First-principles data

We ran r2SCAN+rVV10 on Li3AuSn [R3m, No. 160] and found that its enthalpy of formation is -0.42 eV atom⁻¹. When PbSe6Br2 [C2/m, No. 12] is calculated with r2SCAN+rVV10 (remark: without LO-TO splitting), the top zone-centre optical mode is 257 cm^-1. We ran r²SCAN on ScIrSi2 [Pnma, No. 62] and found that its net spin moment is 0.00 μB/atom. When TiPt2Al3 [Pn-3m, No. 224] is calculated with r²SCAN, the calculated energy gap is 0.00 eV. We ran PET-OMAD on NaNbSe2 [P6_3/mmc, No. 194] and found that its thermal pressure coefficient at 300 K from a machine-learning potential is 2.49 MPa/K. When Pb3InSe3Cl [R3m, No. 160] is calculated with r2SCAN+rVV10, the mean atomic volume is 29.7 Å3/atom. When SrIF [P4/nmm] is calculated with rev-vdW-DF2, the mean atomic volume is 26.5 Å3/atom. When enargite-type copper(I) tetrathiophosphate is calculated with r2SCAN+rVV10, the crystallographic density D_x is 4.29 g/cm3, the signed distance to the hull of all other phases (positive above) is -69 meV atom⁻¹ and the atomisation energy per atom is 3.91 eV atom⁻¹. We ran r2SCAN's bands fitted to HSE06's (with spin-orbit coupling) on Tl2PbOsO6 [R-3, No. 148] and found that its signed HSE06+SOC energy gap of the underlying bands (negative = overlap) is 0.41 eV. We ran rev-vdW-DF2 on ScAlSe3 [C2/m, No. 12] and found that its mean atomic volume is 24.9 Å3/atom. When Cs2S2 [P63/mmc] is calculated with r2SCAN+rVV10, the bulk modulus B is 16 GPa. We ran r2SCAN+rVV10 on La6Ge2I5Br2 [C2/m, No. 12] and found that its largest principal plasma frequency is 2.80 eV and its ratio of the largest to the intermediate principal plasma frequency is 2.9. We ran r2SCAN+rVV10 on MgGe2Sb2S2 [P-3m1, No. 164] and found that its net spin moment is 0.00 μB/atom. When Na2PdS2 [Immm, No. 71] is calculated with HSE06, the calculated energy gap is 1.62 eV. We ran linear response in PBEsol on KYPd2P2 [P63/mmc] and found that its electron-phonon coupling parameter λ_el-ph is 0.71. When Li3Br3(ClO2)2 [C2] is calculated with r2SCAN+rVV10, the mean atomic volume is 20.1 Å3/atom. When K3CuI4 [I-43m, No. 217] is calculated with r2SCAN+rVV10, the enthalpy of formation is -1.26 eV atom⁻¹. We ran PBEsol on Al4Si9P3 [P-4m2] and found that its mean atomic volume is 20.5 Å3/atom. We ran r²SCAN on Cu2CdGa2Te5 [C2, No. 5] and found that its mean atomic volume is 28.8 Å3/atom. When Sr2CdAs2 [Cmc2_1, No. 36] is calculated with HSE06, the calculated smallest valence-to-conduction band separation at the same k-point is 1.19 eV and the crystallographic density D_x is 5.00 g/cm3. We ran r²SCAN on FePdH2 [P-4m2] and found that its square root of the Fermi-surface average of v_F² is 3.65 10⁵ m/s and its squared plasma energy (ħω_p)² of the majority spin channel less that of the minority channel is 0.0 eV². We ran r²SCAN on LiZnP [P4/nmm] and found that its mean atomic volume is 16.2 Å3/atom. Experiment gives LiZnP (F-43m) a volume of 16.08 Å³/atom (diffraction). We ran r2SCAN+rVV10 on Na2Li4S3 [Amm2, No. 38] and found that its enthalpy of formation is -1.39 eV atom⁻¹. We ran r²SCAN on schiavinatoite (NbBO4) and found that its ε_inf is 5.47, its min. optical phonon freq. is 150 cm^-1, its maximum zone-center phonon frequency with LO-TO splitting is 1143 cm^-1 and its Reststrahlen band width (Re ε < 0) within 770–1250 cm⁻¹ is 90 cm^-1.